orthorhombic Ba4 O10 Ru3 (No. 64) | rVV10 | bulk modulus K 105 GPa; vs lab value: bulk modulus = 113.3 GPa (X-ray diffraction to 5.4 GPa)
pyrite-type NiSe$_{2}$ (No. 205) | HSE06+D3 (remark: D3 may have made this false) | calculated E$_{g}$ 0.96 eV